Task: estimate the HSE06@PBE result for In2GaAlN4 (space group I-4).
Answer: calculated VBM–CBM gap 2.04 eV

Q: What does r2SCAN give for Ta4Mo2RuCo (space group R-3m)?
A: The electronic DOS in a window of about ±0.2 eV centered on the Fermi energy is 0.335 states/eV per atom, the spin polarization around the Fermi energy is 42.54 % and the largest local spin magnetic moment μ_spin is 1.481 μ_B.

As measured, GaN (P63mc) has a formation enthalpy of -160 kJ/mol.
Q: What does LDA give for zinc blende GaN (space group F-43m)?
A: The formation energy per atom is -0.78 eV/atom.

Task: estimate the MACE-MPA-0 (machine-learned potential) result for PtMg2 (space group Fm-3m).
Answer: polycrystalline shear modulus in the Voigt-Reuss-Hill approximation 23.13 GPa, VRH-averaged elastic modulus E 62.00 GPa, elastic stiffness c11 104.9 GPa, elastic stiffness c12 44.64 GPa, elastic stiffness c44 19.35 GPa and Poisson's ratio (Voigt–Reuss–Hill average) 0.340

Q: What does LDA give for GeSi3O8 (space group Cmmm) (+2.25% shear strain between [010] and [001])?
A: The calculated VBM–CBM gap is 3.95 eV.

Q: What does PET-OMat-S (machine-learned potential) give for TeMoO6 (space group Amm2) (at p = 6 GPa)?
A: The volume is 13.6 Å³ per atom.

Q: What does SevenNet-l3i5 (machine-learned potential) give for GaScO3 (space group P6_3cm)?
A: The volume is 11.2 Å³ per atom.

Q: What does r2SCAN+rVV10 give for InGaSe2 (space group P-3m1) (+2.4% biaxial strain in the (0001) plane)?
A: The strain energy per atom is 9.105 meV/atom and the ⟨σ∥⟩ (tension positive) is 2.223 GPa.

Q: What does PBEsol give for Ga2RhRu (space group Fm-3m) (cell parameters taken from RuCoGa2)?
A: The elastic stiffness c44 is 144.5 GPa, the Poisson's ratio (Voigt–Reuss–Hill average) is 0.304, the longitudinal wave velocity of the polycrystalline aggregate is 6.522 km/s, the polycrystalline shear wave velocity is 3.460 km/s and the Debye temperature ΘD from the average sound velocity is 496.1 K.

Task: estimate the PBE result for AlGaAsSb (space group R3m) (+2% isotropic strain within the (0001) plane).
Answer: a-axis length 4.331 angstrom, lattice parameter c 20.57 angstrom, density 4.373 g cm⁻³, mean nearest-neighbor separation 2.562 angstrom, shortest Ga–X distance (X in the first shell) 2.611 angstrom and longest Ga bond length in the first coordination shell 2.691 angstrom

Task: estimate the MACE-MPA-0+D3(BJ) (machine-learned potential) result for ScGaIn2Sb4 (space group P3m1).
Answer: polycrystalline shear modulus in the Voigt-Reuss-Hill approximation 10.26 GPa, VRH-averaged elastic modulus E 28.62 GPa, elastic stiffness c11 61.72 GPa, elastic stiffness c12 34.39 GPa, elastic stiffness c13 34.24 GPa and elastic stiffness c33 84.61 GPa

Task: estimate the PBE result for YAlN2 (space group C2/m).
Answer: volume 14.2 Å³ per atom

Task: estimate the PBEsol result for NiFe2Si (space group F-43m).
Answer: volume 10.8 Å³ per atom

Q: What does WC give for GaAlIn2O6 (space group R3) (at p = 9 GPa)?
A: The calculated VBM–CBM gap is 2.35 eV.

Q: What does PBEsol give for Mo5Ta3 (space group Pmmm)?
A: The volume is 16.1 Å³ per atom.

Task: estimate the PBE result for Hf3Ni2Si3 (space group Cmcm) (+1% biaxial strain in the (001) plane).
Answer: longest Si bond length in the first coordination shell 2.952 angstrom and ε⊥ (normal to the (001) plane) -0.661 %

Task: estimate the PBEsol result for a nanosheet of AuBr (in-plane uniaxial ε = +6%, ⊥ shortest lattice translation, other dimensions kept constant).
Answer: electron affinity χ 3.26 eV

When Fe (Fm-3m) is measured, the C12 is 122 GPa (fcc, 1428 K), the C44 is 77 GPa (γ (fcc), single crystal, 1428 K, adiabatic, approximate) and the ordered moment is 0.7 μB (γ (fcc), for Fe, approximate, metastable γ-Fe at low temperature). When Fe (Im-3m) is measured, the longitudinal speed of sound is 5.97 km/s (polycrystal, 300 K, inelastic X-ray scattering) and the transverse speed of sound is 3.23 km/s (polycrystal, 293 K). When Fe (α, bcc, Im-3m) is measured, the Poisson's ratio is 0.29.
Q: What does PBE give for γ-Fe (remark: not the ground state)?
A: The elastic stiffness c12 is 150.9 GPa, the elastic stiffness c44 is 185.4 GPa, the largest local spin magnetic moment μ_spin is 1.056 μ_B, the Poisson's ratio (Voigt–Reuss–Hill average) is 0.229, the longitudinal wave velocity of the polycrystalline aggregate is 6.819 km/s and the polycrystalline shear wave velocity is 4.043 km/s.

Task: estimate the PBEsol result for Ta3W2C5 (space group R-3m) (at 4 GPa).
Answer: volume 10.6 Å³ per atom

Q: What does PBE give for NbAuK2O4 (space group P-6m2)?
A: The volume is 17.8 Å³ per atom.

Q: What does PBEsol give for Ca2Y2CAs2 (space group P-6m2)?
A: The volume is 25.2 Å³ per atom.

Task: estimate the PBE result for Co3Ti3GeSi2 (space group P-62m) (at p = 6 GPa).
Answer: electronic DOS in a window of about ±0.2 eV centered on the Fermi energy 0.737 states/eV per atom

Task: estimate the PBEsol result for a nanosheet of Sn2GeMgO4 (uniaxial Δa/a0 = +0.8%, with a the shortest lattice vector).
Answer: in-plane lateral strain -0.759 %

Q: What does PBE+U give for Mn2VMoO8 (space group C2/m)?
A: The a-axis length is 10.27 angstrom, the b-axis lattice constant is 9.123 angstrom, the lattice parameter c is 7.319 angstrom and the conventional-cell β is 106.7 degrees.

Task: estimate the r2SCAN result for Al3ScN4 (space group Cm) (cell parameters taken from GaAl3N4) (remark: doubtful).
Answer: harmonic average of the effective mass of holes over crystal directions 4.019 mₑ

Task: estimate the vdW-DF2 result for In2Ga2SeTe3 (space group Pmm2) (at 4.5 GPa).
Answer: calculated VBM–CBM gap 0.00 eV

Q: What does r2SCAN+rVV10 give for AlP (space group P-6m2) (remark: doubtful: it relaxed to a cell whose proportions differ from the given one's by over 8%)?
A: The polycrystalline shear modulus in the Voigt-Reuss-Hill approximation is 21.79 GPa, the VRH-averaged elastic modulus E is 57.15 GPa, the elastic stiffness c11 is 198.1 GPa, the elastic stiffness c12 is 133.5 GPa and the elastic stiffness c13 is 15.06 GPa.

Q: What does PBEsol give for Ni3Pt (space group Pmmm)?
A: The electronic DOS in a window of about ±0.2 eV centered on the Fermi energy is 1.555 states/eV per atom, the Fermi-surface average of vF is 2.349 10⁵ m/s, the spin polarization around the Fermi energy is -71.43 % and the largest local spin magnetic moment μ_spin is 0.735 μ_B.

Q: What does SevenNet-0 (machine-learned potential) give for Co4GeAs (space group P-6m2)?
A: The formation energy per atom is -0.10 eV/atom.

Q: What does r2SCAN give for Th2SbPTe2 (space group P-4m2)?
A: The formation energy per atom is -1.24 eV/atom.

Task: estimate the r2SCAN result for Ba2ZrNbO6 (space group P4/mmm).
Answer: electronic DOS in a window of about ±0.2 eV centered on the Fermi energy 0.234 states/eV per atom

Q: What does MACE-MPA-0 (machine-learned potential) give for Al3Pt2 (space group P-3m1) (remark: without LO-TO splitting)?
A: The maximum zone-center phonon frequency (no LO-TO splitting) is 335 cm^-1.